Calculated properties

Q: What does PBE give for Cd2SSe [P3m1]?
A: The effective mass of electrons is 0.08 m₀.

Task: estimate the PBE+D3 result for Na3SbSeS3 [R3m] (biaxially strained by -1.5% in the (0001) plane) (remark: doubtful).
Answer: effective mass of electrons 0.81 m₀

Task: estimate the PW91 result for PbFCl-type ZrOS (ε_[110] = +2%, uniaxial).
Answer: effective mass of electrons 0.43 m₀

Task: estimate the PBE result for KLaZr2O6 [I-42m] (biaxially strained by +0.8% in the (001) plane).
Answer: effective mass of electrons 1.71 m₀

Task: estimate the LDA result for MgZn2O3 [Imm2].
Answer: effective mass of electrons 0.24 m₀

In experiments on unstrained InP (cubic, F-43m), the electron mass is 0.08 m_e.
Q: What does r2SCAN+rVV10 give for cubic InP [F-43m] (ε_[111] = -1%, uniaxial)?
A: The effective mass of electrons is 0.08 m₀.

Q: What does PBEsol give for SnSi4C5 [R3m]?
A: The effective mass of electrons is 0.39 m₀.

Q: What does PBE+D3 give for La2GaAlO6 [R-3]?
A: The effective mass of electrons is 1.51 m₀.

Task: estimate the PBE result for K4ZnAsP [R3m] (ε_[11-20] = +3%, uniaxial).
Answer: effective mass of electrons 0.26 m₀

Q: What does PBE give for LuTaO4 [P21] (remark: doubtful)?
A: The effective mass of electrons is 2.03 m₀.

Q: What does r2SCAN+rVV10 give for SnCdO2 [P4mm]?
A: The effective mass of electrons is 0.34 m₀.

Task: estimate the PBE result for Ba2ScTaO6 [Pmm2] (ε_[100] = +3%, uniaxial) (remark: doubtful).
Answer: effective mass of electrons 0.52 m₀

Q: What does PBEsol give for GeSi3O8 [C2/m] (biaxially strained by +0.8% in the (001) plane)?
A: The effective mass of electrons is 0.41 m₀.

Q: What does PBEsol give for Ge2SiN4 [Cc] (biaxially strained by -1.5% in the (010) plane)?
A: The effective mass of electrons is 0.31 m₀.

Task: estimate the r2SCAN result for Ga2PAs [Pmn21] (+2% biaxial strain in the (001) plane).
Answer: effective mass of electrons 0.08 m₀

Task: estimate the rev-vdW-DF2 result for Ge2SSe [Pmn21] (biaxially strained by +1.2% in the (010) plane) (remark: doubtful).
Answer: effective mass of electrons 0.28 m₀

Q: What does PBE give for Na2PtO3 [Fddd] (remark: doubtful: the k-points may have missed a band edge, or a crossing of bands)?
A: The effective mass of electrons is 1.75 m₀.

Experiment gives unstrained CuI (F-43m) an electron mass of 0.3 m_e (quoted handbook value).
Task: estimate the PBEsol+D3 result for gamma-CuI [F-43m] (biaxially strained by -0.75% in the (111) plane).
Answer: effective mass of electrons 0.17 m₀

Q: What does mBJ give for theta-Al2O3 (ε_[001] = +1%, uniaxial)?
A: The effective mass of electrons is 0.43 m₀.

Task: estimate the PBEsol result for Ga5AlP4As2 [Cm] (remark: doubtful).
Answer: effective mass of electrons 0.13 m₀

Q: What does PBEsol give for Mg2HfSnO6 [P4/mmm]?
A: The effective mass of electrons is 0.25 m₀.

In the lab, In2CdS4 (Fd-3m) shows an electron mass of 0.19 m_e (single crystal, density-of-states mass from Seebeck and Hall measurements).
Q: What does LAK give for In2CdS4 [Fd-3m]?
A: The effective mass of electrons is 0.18 m₀.

Task: estimate the optB88-vdW result for Si3Ge7 [Cm] (remark: doubtful).
Answer: effective mass of electrons 0.12 m₀

Task: estimate the PW91 result for GaBP2 [P3m1].
Answer: effective mass of electrons 0.32 m₀